Simulation summary

vdW-DF-cx gives delta-Pd2Al3 (P-3m1) a mean density of states in a window of roughly ±0.4 eV centred on EF of 0.240 states/eV per atom.
r2SCAN+rVV10 gives the (100) facet of La2GeS5 (Pbam, no. 55) (7.7 Å film) a surface formation energy of 0.62 J/m2.
r²SCAN gives the (100) facet of BaPtZn3 (I4mm, no. 107) (4.4 Å film) (remark: doubtful: the cells may differ in a second way, such as a distortion that only some of them made, so their differences needn't come from the stated change) a work function of 2.69 eV.
PBEsol gives the (11-20) facet of Tl2GeF6 (P-3m1, no. 164) (8.7 Å film) an electron affinity χ of 3.06 eV.
r2SCAN+SOC gives Sc(Hf) in Hf2V3Rh (R-3m, no. 166) (1 in 8) a substitution energy of 0.50 eV.
PET-OMat-S (machine-learned potential) gives RuPd7Pt (Imm2, no. 44) a polycrystalline shear modulus in the Voigt-Reuss-Hill approximation of 56.77 GPa, a Young's modulus (Voigt–Reuss–Hill average) of 152.8 GPa, a highest Γ-point phonon frequency of the simulation cell of 194.8 1/cm, an enthalpy of mixing ΔH_mix from the I4/mmm end members RuPt8 and RuPd8 of -5.211 meV per atom, a polycrystalline Poisson's ratio ν (Hill average) of 0.345 and a polycrystalline longitudinal elastic wave velocity vl of 4.354 km/s.
HISS gives the (100) facet of Ba2Y2Ge2O (I4/mmm, no. 139) (4.6 Å film) a computed E_gap of 0.16 eV.
r2SCAN+D3(BJ) predicts that Fr2Zn2Te3 (C2/m) (remark: doubtful) has a directionally averaged hole effective mass (harmonic mean) of 0.838 m₀.
HSE06 predicts that B substituting for O (site 2 of 2) in KSrNb2O6 (Cmmm) (1 in 18) has a mean density of states in a window of roughly ±0.4 eV centred on EF of 0.068 states/eV per atom.
N12-SX predicts that the (001) facet of Na3LiWO5 (P-1, no. 2) (14.1 Å film) has a computed Eg^dir of 4.733 eV.
r2SCAN+rVV10 gives neutral v(Li) in LiGaMn2O6 (R3, no. 146) (40-atom cell) a total magnetic moment per cell of 23 μ_B and a largest atomic spin magnetic moment of 2.668 μ_B.
r²SCAN gives Al(Zn) in Ti5ZnGa2 (C2/m, no. 12) (1 in 4) a mean density of states in a window of roughly ±0.4 eV centred on EF of 0.907 states/eV per atom.
HISS gives Zr3TaC2N2 (R-3m) a mean density of states in a window of roughly ±0.4 eV centred on EF of 0.248 states/eV per atom.
Experimentally, undoped ZnS (phase not stated) has a band gap of 3.8 eV (direct). HSE06 predicts that Ge substituting for Zn (site 2 of 8) in ZnS (P3m1) (12.5% Ge) (remark: doubtful: the cells may differ in a second way, such as a distortion that only some of them made, so their differences needn't come from the stated change) has a computed largest eigenvalue gap in the neighborhood of the Fermi level of 2.224 eV and a computed occupied-unoccupied gap of 2.224 eV.
PBEsol gives Nb2WMoC4 (P3m1) (remark: without LO-TO splitting) a highest phonon wavenumber at q = 0 (without LO–TO splitting) of 722 1/cm.
r2SCAN+D3(BJ)-ATM predicts that As substituting for Si in reidite (ZrSiO4) (I41/a) (1 in 4) has a total magnetic moment per cell of 1 μ_B and a largest atomic spin magnetic moment of 0.187 μ_B.
HSE06 gives Ge(Bi) (6-fold site) in SrBi2TiO6 (R3, no. 146) (1 in 6) a computed largest eigenvalue gap in the neighborhood of the Fermi level of 1.179 eV, a computed occupied-unoccupied gap of 1.179 eV, a total magnetic moment per cell of 1 μ_B and a largest atomic spin magnetic moment of 0.182 μ_B.
HSE06 gives Ca2Rh2In7Sn (Pmm2, no. 25) (middle pair) (remark: doubtful: it includes the strain energy of another functional's geometry) a pair association energy (negative favors association) of 0.173 eV.
HSE06 predicts that Rb3OI (P6_3/mmc, no. 194) has a computed largest eigenvalue gap in the neighborhood of the Fermi level of 2.050 eV and a computed occupied-unoccupied gap of 2.050 eV.
HSE06 gives SrPb2TeSe2 (Imm2) a computed E_gap of 1.52 eV.
r²SCAN predicts that the (001) facet of YIr4Ge6 (I-42m, no. 121) (8.9 Å film) has a mean density of states in a window of roughly ±0.2 eV centred on EF of 0.349 states/eV per atom.
LDA gives the (11-20) facet of AgTlO2 (R-3m, no. 166) (3.4 Å film) a surface formation energy of 0.68 J/m2.
optB86b-vdW predicts that neutral v(O) (1-fold site) in ScInW2O8 (P-3m1, no. 164) (36-atom cell, from the pure elements) (remark: doubtful: it includes the strain energy of another functional's geometry) has a defect formation energy of 4.91 eV.
Experimentally, Ca2SnO4 (Pbam) has a volume of 13.02 Å³/atom (diffraction). HSE06 gives Ca2SnO4 (I4/mmm, no. 139) a V/N of 13.7 Å³ per atom.
r²SCAN gives the (11-20) facet of PtPd2Au (C2/m, no. 12) (6.9 Å film) a work function of 4.87 eV.
r²SCAN predicts that vanadium incorporated on the niobium sublattice (12-fold site) in Nb5As4 (I4/m, no. 87) (1 in 15) has a mean density of states in a window of roughly ±0.4 eV centred on EF of 0.419 states/eV per atom.
PET-OMat-S (machine-learned potential) predicts that the (110) facet of TiNi2Ga (P4/mmm, no. 123) (4.3 Å film) has a surface formation energy of 1.21 J/m2.
mBJ predicts that Mg(Si) (site 3 of 7) in ordered Ge0.125Si0.875 (Cm, no. 8) (7.14% Mg) has a computed largest eigenvalue gap in the neighborhood of the Fermi level of 0.225 eV and a computed occupied-unoccupied gap of 0.000 eV.
PBEsol gives the (100) surface of Au4Sn2Bi3 (C2/m) (11.8 Å film) a work function of 4.15 eV.
HSE06 predicts that RuInPb (Imma) (remark: doubtful: the cell and its end members may not have kept one structure) has an enthalpy of mixing ΔH_mix from the P4/mmm end members RuIn2 and RuPb2 of 20.36 meV per atom.
r²SCAN predicts that a sheet of SnTiNb2S8 (Cm) (2 layers) has a work function of 5.93 eV.
LDA predicts that the (100) surface of Sr2MnO3Cl (P4/nmm) (3.9 Å film) (remark: doubtful: it includes the strain energy of another functional's geometry) has a surface formation energy of 0.99 J/m2.